DFT results

| Crystal | Space group | Case | expt. | Theory | Remark | Result |
|---|---|---|---|---|---|---|
| ZnTe | F-43m | (110) surface, 8.7 Å film | bulk ZnTe (F-43m): band gap = 2.26 eV | HSE06@PBE | - | theoretical band gap 2.53 eV |
| ordered Mg0.25Zn0.75O | P3m1 | Al_Zn center (site 2 of 3), biaxial ε_∥ = -2% on (0001), doping level 1/12 | - | PET-OMat-S+D3(BJ) (machine-learned potential) | - | substitution energy -2.67 eV |
| WSn3O8 | Immm | - | - | LDA | doubtful: it includes the strain energy of another functional's geometry | energy of mixing from SnO2 and WO2 in the P42/mnm structure 63.79 meV/atom |
| ZrOTe | P213 | - | - | MACE-MPA-0 (machine-learned potential) | - | shear modulus (Hill average) 33.65 GPa; Young's modulus (Hill average) 92.95 GPa; elastic constant C11 148.0 GPa; elastic constant C12 121.3 GPa; elastic constant C44 61.33 GPa; Poisson's ratio (Hill average) 0.381 |
| zinc-blende AlAs | F-43m | (110) surface, 6.0 Å film | AlAs (F-43m): electron affinity = 3.5 eV (300 K) | r²SCAN | - | electron affinity 4.96 eV |
| WAs2(1 1 0) | C2/m | 6.2 Å thick film | - | PBE | - | mean distance to the nearest neighbour 2.550 Å; distance between the film's outermost nuclei 5.360 Å; shortest distance between two atoms 2.526 Å |
| Si3H | - | two-dimensional structure, outermost H replaced by Cl | - | TPSS | - | electron affinity 4.76 eV |
| VWS4 | Pmmn | - | - | PBE+SOC | - | density of states within about 0.4 eV of the Fermi level 0.450 states/eV per atom |
| ordered CdSe0.5Te0.5 | P-4m2 | Te_i× center, 32-atom supercell, referenced to the pure elements | - | SevenNet-l3i5+D3(BJ) (machine-learned potential) | - | formation energy 1.24 eV |
| MoSeS | C2/m | two-dimensional structure, 1 ML | - | LDA | - | mean electron effective mass 0.50 m_e |
| ordered GaAl0.5In0.5O3 | R3 | Si_Ga center (site 2 of 2), site fraction 1/8 | - | PBE+D3 | doubtful: it includes the strain energy of another functional's geometry | substitution energy -0.15 eV |
| ScYSi2O7 | C2 | neutral Si vacancy, 33-atom cell | - | PBE | - | net spin moment of the cell 4 μB; largest spin moment on one atom 0.935 μB |